zircon-type GdVO4, Eu_{Gd}, 1 in 6 / HSE06 (remark: doubtful) / calculated widest gap near the Fermi level: 2.770 eV
K2PbHfSe4 [#10], neutral V_{Hf}, 32-atom cell / HSE06 / calculated widest gap near the Fermi level: 1.992 eV / calculated gap between filled and empty levels: 0.000 eV
ordered W0.4Mo0.6SSe [#8] / HSE06+D3(BJ) / calculated widest gap near the Fermi level: 1.457 eV / calculated gap between filled and empty levels: 1.457 eV
MgCd6Se3Te4 [R3m] / HSE06 / calculated widest gap near the Fermi level: 1.152 eV / calculated gap between filled and empty levels: 1.152 eV
8H-CdI2 [P3m1], Se substituting for I (site 2 of 8), 1 in 24 / r²SCAN+D3(BJ) / calculated widest gap near the Fermi level: 1.973 eV / calculated gap between filled and empty levels: 0.474 eV [lab value: undoped CdI2 (phase not stated): band gap = 3.1 eV (bulk)]
Ga4NP2As [Pm], Se substituting for N, 1 in 4 / HSE06 / calculated widest gap near the Fermi level: 0.214 eV / calculated gap between filled and empty levels: 0.000 eV
ordered ReSe0.5Te1.5 [#2] / DD-RSH-CAM / calculated widest gap near the Fermi level: 0.783 eV / calculated gap between filled and empty levels: 0.783 eV
AgGa2AsSe2 [I-4m2], Sn substituting for Ga, 1 in 10 / HSE12s (remark: doubtful: a hybrid seldom loses a moment, so this one has probably kept a false state from its start) / calculated widest gap near the Fermi level: 0.676 eV / calculated gap between filled and empty levels: 0.000 eV / net spin moment of the cell: 0.000 μB / largest spin moment on one atom: 0.000 μB
BaGe3Se4 [#6] / r²SCAN / calculated widest gap near the Fermi level: 0.774 eV / calculated gap between filled and empty levels: 0.774 eV
ZrSn3S5Se3 [P3m1], N substituting for S (site 3 of 5), 1 in 15 / r²SCAN+D3(BJ) / calculated widest gap near the Fermi level: 0.879 eV / calculated gap between filled and empty levels: 0.000 eV
NbVO5 [#62], Ru_{Nb}, 1 in 4 / HSE06 / calculated widest gap near the Fermi level: 1.721 eV / calculated gap between filled and empty levels: 1.721 eV / net spin moment of the cell: 3 μB / largest spin moment on one atom: 1.675 μB
M'-YTaO4 [#13], Ir_{Y}, 1 in 4 / DD-RSH-CAM / calculated widest gap near the Fermi level: 5.029 eV / calculated gap between filled and empty levels: 5.029 eV [lab value: YTaO4 (P2/c): optical gap = 5.1 eV (at an unstated temperature, from absorption and luminescence, on a powder)]
GeSi13 [#160] / LAK / calculated widest gap near the Fermi level: 1.104 eV / calculated gap between filled and empty levels: 1.104 eV
β-PbO, Na_{Pb}, 1 in 16 / HSE06 (remark: doubtful: the run may have ended in a false, metastable or unconverged electronic or spin state) / calculated widest gap near the Fermi level: 2.508 eV / calculated gap between filled and empty levels: 0.000 eV [lab value: undoped PbO (massicot (β), Pbcm): band gap = 2.8 eV (approximate value)]
LaSb5O12 [#166], Pb_{Sb} (6-fold site), 1 in 10 / HISS / calculated widest gap near the Fermi level: 3.919 eV / calculated gap between filled and empty levels: 0.000 eV / net spin moment of the cell: 1 μB / largest spin moment on one atom: 0.099 μB
Fr4TlF5 [I4], neutral Fr-on-Tl antisite, 40-atom cell / r²SCAN / calculated widest gap near the Fermi level: 5.020 eV / calculated gap between filled and empty levels: 5.020 eV